First-principles data

When monoclinic SnGe3Se4 (space group No. 12) ((001)-plane biaxial strain: +1%, cell clamped out of plane) is calculated with PET-OMat-S (machine-learned potential), the energy relative to the unstrained structure is 1.701 meV atom⁻¹ and the average in-plane stress (σ_xx + σ_yy)/2 (tensile > 0) is 1.110 GPa.
We ran EAM (force field) on PtPd4 (space group R-3m) and found that its volume per atom is 15 Å³/atom.
When monoclinic TaNb2W3C5 (space group No. 8) ((010)-plane biaxial strain: +2%, cell clamped out of plane) is calculated with r²SCAN, the average nearest-neighbour interatomic distance is 2.122 Å, the min. C–1NN distance is 2.056 Å and the largest C–ligand distance in the first coordination shell is 2.325 Å.
When monoclinic CdCoSe2 (space group No. 8) is calculated with PBEsol, the crystal density is 5.904 g/cc, the average nearest-neighbour interatomic distance is 2.399 Å, the a is 6.840 Å, the unit-cell edge length b is 3.980 Å, the c is 6.804 Å and the β angle of the conventional unit cell is 90.09 °.
We ran PBE on trigonal NiSnN2 (space group No. 156) and found that its electronic DOS in a window of about ±0.2 eV centered on the Fermi energy is 0.608 states/eV per atom and its average band velocity magnitude at E_F is 2.992 10⁵ m/s.
When trigonal LaLuO2S (space group No. 156) (-0.75% isotropic strain within the (0001) plane) is calculated with PW91, the calculated direct gap E_g,dir is 2.801 eV.
When trigonal In3GaN4 (space group No. 156) (+1.5% isotropic strain within the (0001) plane) is calculated with PBEsol, the a is 3.500 Å, the c is 11.12 Å, the crystal density is 6.619 g/cc, the average nearest-neighbour interatomic distance is 2.085 Å, the min. Ga–1NN distance is 1.932 Å and the largest Ga–ligand distance in the first coordination shell is 2.090 Å.
We ran PBE+U on orthorhombic CsMnPO4 (space group No. 62) and found that its total magnetic moment per atom is 0.0 μB per atom.
We ran PBEsol on hexagonal HfTi3AlN3 (space group No. 187) (uniaxial [11-20] strain of +2%) and found that its volume per atom is 12 Å³/atom.
We ran CHGNet 0.3.0 (machine-learned potential) on HfZrO4 (space group P-4m2) (remark: without LO-TO splitting) and found that its top zone-centre optical mode is 589 cm^-1.
When CdZn5O6 (space group P3m1) (+1% biaxial strain in the (0001) plane) is calculated with MACE-MPA-0 (machine-learned potential), the energy relative to the unstrained structure is 1.433 meV atom⁻¹ and the average in-plane stress (σ_xx + σ_yy)/2 (tensile > 0) is 1.733 GPa.
We ran PBEsol on orthorhombic barium dichloride (space group No. 62) (-1.2% isotropic strain within the (001) plane) and found that its ε_s is 10. Measurements on unstrained BaCl2 (Pnma) find a static permittivity of 11.44 (291 K, at 63 MHz, powder value converted to compact solid, high-frequency powder measurement).
We ran SCAN on hexagonal TiSiC2 (space group No. 186) (-0.8% isotropic strain within the (11-20) plane) and found that its volume per atom is 12 Å³/atom.
When hexagonal elemental tin (space group No. 194) (-0.8% isotropic strain within the (11-20) plane) is calculated with PBEsol, the volume per atom is 35 Å³/atom. Experimentally, unstrained Sn (I41/amd) has a volume of 27.06 Å³/atom (298 K, diffraction).
When monoclinic YInGa2Al2P6 (space group No. 8) is calculated with LDA, the volume per atom is 22 Å³/atom.
When monoclinic Cu4SiCO6 (space group No. 5) (under an applied pressure of 4 GPa) is calculated with HSE03, the calculated direct gap E_g,dir is 2.790 eV.
When Mg5In2 (space group C2/m) is calculated with PBE, the electronic DOS in a window of about ±0.4 eV centered on the Fermi energy is 0.356 states/eV per atom.
When rhombohedral GdTlSeTe (space group No. 160) is calculated with PBE, the total magnetic moment per atom is 1.7 μB per atom.
When cubic PbCrO3 (space group No. 221) is calculated with PBE (remark: not the ground state), the elastic stiffness constant C44 is 100.4 GPa, the maximum atom-resolved spin moment is 1.940 μB and the Poisson's ratio (Hill) is 0.372. In experiments on it, the ordered moment is 1.9 μB (for Cr, 4.2 K).
When tetragonal sodium metaniobate (space group No. 127) is calculated with r²SCAN, the formation energy from the elements is -2.8 eV/atom. In experiments on NaNbO3 (orthorhombic perovskite, Pbcm), the formation enthalpy is -1299 kJ/mol (powder, 298 K, oxide melt solution calorimetry with thermochemical cycle).
We ran WC on tetragonal Li4Na2HgPb (space group No. 123) (+1.6% isotropic strain within the (001) plane) and found that its calculated energy band gap is 0.0 eV.
When orthorhombic PdPt2Te3 (space group No. 36) (-1% isotropic strain within the (001) plane) is calculated with PBE, the calculated energy band gap is 0.0 eV.
We ran PBE+D3(BJ) on an ultrathin sheet of In2PBr (+1.2% in-plane biaxial strain) and found that its electron affinity is 5.4 eV.
We ran PBE on hexagonal lanthanum(III) oxide (space group No. 164) (-1.5% isotropic strain within the (11-20) plane) (remark: doubtful) and found that its electron effective mass is 1.42 m_e.
We ran MACE-MPA-0 (machine-learned potential) on tetragonal Ag3In4 (space group No. 139) and found that its volume per atom is 23 Å³/atom.
We ran SevenNet-0+D3(BJ) (machine-learned potential) on monoclinic TaNbSb2 (space group No. 7) and found that its volume per atom is 20 Å³/atom.
We ran PET-MAD-S 1.6 (machine-learned potential) on orthorhombic TaZr3Si3Ge (space group No. 25) (remark: without LO-TO splitting) and found that its top zone-centre optical mode is 358 cm^-1.
We ran PBE on SnO2 (space group C2221) and found that its formation energy from the elements is -1.3 eV/atom. As measured, SnO2 (tetragonal, P42/mnm) has a formation enthalpy of -580.7 kJ/mol (298 K).
We ran PBEsol on rhombohedral Sr3CoIrO6 (space group No. 167) (+4.5% isotropic strain within the (0001) plane) and found that its total magnetic moment per atom is 0.4 μB per atom.
When cubic magnesium scandium sulfide (space group No. 227) (input structure in space group I-42d) is calculated with r²SCAN, the volume per atom is 22 Å³/atom. Experimentally, it has a volume of 21.43 Å³/atom (diffraction).
When hexagonal AlBN2 (space group No. 189) is calculated with rev-vdW-DF2, the formation energy from the elements is -1.0 eV/atom.
When Li2TaNbO6 (space group P4/mmm) is calculated with PBE0@PBE, the calculated energy band gap is 4.3 eV.